Calculated properties

When Sr2ZrTiO6 (space group I4/m) is calculated with DFT-PBEsol, the ΔEf is -3.34 eV/atom.
We ran PET-OMAD-S (machine-learned potential) on the (10-10) surface of MgZn5Se4Te2 (space group P31m) (18.5 Å film) and found that its surface energy σ is 0.29 J m⁻².
In the lab, VCo2Ga (Fm-3m) shows a volume of 12.08 Å³/atom (diffraction). We ran DFT (r2SCAN) on VCo2Ga (space group Fm-3m) and found that its cell volume per atom is 11.7 Å^3/atom.
We ran PET-OMat-S (machine-learned potential) on the (110) In2BiTe surface (space group Cmcm) (d_slab = 9.1 Å) and found that its surface energy σ is 0.21 J m⁻².
We ran PET-MAD-S 1.6 (machine-learned potential) on the (010) ordered ZnSe0.2Te0.8 surface (space group Cm) (d_slab = 8.5 Å) and found that its surface energy σ is 0.35 J m⁻².
We ran DFT-PBEsol on TaN (space group P-62m) and found that its density of states within about 0.2 eV of the Fermi energy is 0.098 states/eV per atom.
We ran PBEsol+SOC on the (100) surface of BaMnAs2O8 (space group C2/m) (4.0 Å film) (remark: not the ground state) and found that its magnetic moment is 0.08 μB per atom.
When a neutral Sc-on-Ga antisite defect (next to 5 Ga, 5 Ni and 2 Sc) in ScNi5Ga7 (space group C2) (26-atom supercell, elemental reference states) is calculated with DFT-PBEsol, the E_form is 0.21 eV.